{"formula": "Mg6TiO8", "sg": "Fm-3m", "case": "+1.5% uniaxial strain along [001], other dimensions held", "xc": "rigid-ion Morse (force field)", "frequency of the lowest Γ-point optical mode (negative values denote imaginary frequencies) [cm^-1]": 148.2}
{"formula": "HfSi₂O₆", "sg": "#8", "xc": "DFT (r2SCAN)", "enthalpy of formation [eV per atom]": -2.9}
{"formula": "ordered Cd₀.₂₅Zn₀.₇₅O", "sg": "#115", "case": "+1% [001] uniaxial strain", "xc": "optB86b-vdW", "V/N [Å3/atom]": 13}
{"formula": "Mg₅CdPt₄Au₂", "sg": "#139", "xc": "HSEsol", "near-Fermi-level density of states (DOS, window half-width ≈ 0.4 eV) [states/eV per atom]": 0.206}
{"formula": "Nb₂Ni₃RhAl₆", "sg": "#107", "xc": "DFT (PBEsol)", "V/N [Å3/atom]": 14}
{"formula": "AgI", "sg": "Cmme", "experimental value": "AgI (α (hexagonal), P63mc): density 5.683 g/cm³ (303 K)", "xc": "rVV10", "calculated density [g/cc]": 5.643, "mean nearest-neighbour distance [Å]": 2.702, "cell parameter a [Å]": 5.988, "cell parameter along the b axis [Å]": 6.586, "cell length c [Å]": 7.006, "mean bond length between the Ag site and its 6 nearest neighbours [Å]": 2.996}
{"formula": "D022 TaAl₃", "case": "biaxially strained by -0.5% in the (100) plane", "experimental value": "unstrained TaAl3 (I4/mmm): volume 15.75 Å³/atom (293 K, diffraction)", "xc": "PET-OMat-S (machine-learned potential)", "V/N [Å3/atom]": 16}
{"formula": "ordered Ga₀.₅Al₀.₅As", "sg": "#156", "xc": "hybrid DFT (HSE06)", "calculated bandgap energy [eV]": 1.6}
{"formula": "Ti₂Sn₃S₇Se₃", "sg": "#156", "case": "+0.75% [11-20] uniaxial strain", "xc": "rVV10", "cell parameter a [Å]": 3.680, "cell length c [Å]": 29.48, "calculated density [g/cc]": 4.366, "longest S bond length in the first coordination shell [Å]": 2.616, "mean lateral strain ε_lat [%]": -0.218}
{"formula": "LiCdPTe4", "sg": "I-4", "case": "-0.8% uniaxial strain along [110]", "xc": "DFT (r2SCAN)", "ΔE vs. the undeformed cell [meV atom⁻¹]": 0.109, "stress along the uniaxial loading direction (positive for tension) [GPa]": -0.121}
{"formula": "AlGa₃P₂As₂", "sg": "#156", "case": "at p = 4 GPa", "xc": "hybrid DFT (HSE06)", "calculated lowest direct bandgap [eV]": 1.815}
{"formula": "SrZn2", "sg": "I41/amd", "xc": "hybrid DFT (HSE06)", "near-Fermi-level density of states (DOS, window half-width ≈ 0.2 eV) [states/eV per atom]": 0.637}
{"formula": "NaGaH₄", "sg": "#216", "xc": "hybrid DFT (HSE06)", "remark": "without LO-TO splitting", "highest-frequency Γ mode without LO–TO splitting [cm^-1]": 1902}
{"formula": "NbAu", "sg": "#11", "xc": "BEEF-vdW", "V/N [Å3/atom]": 18}
{"formula": "YLu3O8", "sg": "Cm", "xc": "r2SCAN+D3(BJ)-ATM", "remark": "doubtful: it includes the strain energy of another functional's geometry", "enthalpy of formation [eV per atom]": -3.3}
{"formula": "Rb2LiBi", "sg": "Cmcm", "case": "-1% biaxial strain in the (001) plane", "xc": "r2SCAN+SOC", "V/N [Å3/atom]": 41}
{"formula": "ordered Hf₀.₂₅Zr₀.₇₅C", "sg": "#221", "xc": "DFT (r2SCAN)", "enthalpy of formation [eV per atom]": -1.1}
{"formula": "Fe₄Al₃", "sg": "#139", "xc": "DFT (r2SCAN)", "remark": "without LO-TO splitting", "highest-frequency Γ mode without LO–TO splitting [cm^-1]": 372}
{"formula": "K₂MgBrClI₂", "sg": "#71", "xc": "PBE0-1/3", "maximum zone-centre vibrational frequency of the computational cell [cm^-1]": 260.2}
{"formula": "low-pressure Mg₃BN₃", "xc": "DFT (PBEsol)", "remark": "without LO-TO splitting", "highest-frequency Γ mode without LO–TO splitting [cm^-1]": 1811}
{"formula": "RuPdZn2", "sg": "Fm-3m", "xc": "HISS", "elastic stiffness coefficient c44 [GPa]": 111.2, "Poisson's ratio (Hill)": 0.297, "polycrystalline longitudinal elastic wave velocity v_l [km s⁻¹]": 5.339, "polycrystalline transverse sound velocity [km s⁻¹]": 2.871, "elastic Debye temperature θ_D [K]": 400.3}
{"formula": "PdAuAgIn₂", "sg": "#156", "case": "using the NiAuAgIn₂ cell parameters", "xc": "MACE-MPA-0 (machine-learned potential)", "remark": "without LO-TO splitting", "highest-frequency Γ mode without LO–TO splitting [cm^-1]": 183}
{"formula": "1T-NbSe2", "sg": "P-3m1", "case": "at 4 GPa", "xc": "r2SCAN+D3(BJ)", "near-Fermi-level density of states (DOS, window half-width ≈ 0.2 eV) [states/eV per atom]": 0.534, "mean Fermi velocity ⟨v_F⟩ [10⁵ m/s]": 5.139}
{"formula": "Ca₆SnPbNF", "sg": "#216", "xc": "SevenNet-0 (machine-learned potential)", "Hill shear modulus [GPa]": 16.58, "Young's modulus (Voigt–Reuss–Hill average) [GPa]": 43.96, "maximum zone-centre vibrational frequency of the computational cell [cm^-1]": 376.8, "formation energy referenced to the Fm-3m phases of Ca₆Pb₂NF and Ca₆Sn₂NF [meV atom⁻¹]": -0.760, "Poisson's ratio (Hill)": 0.326, "polycrystalline longitudinal elastic wave velocity v_l [km s⁻¹]": 3.949}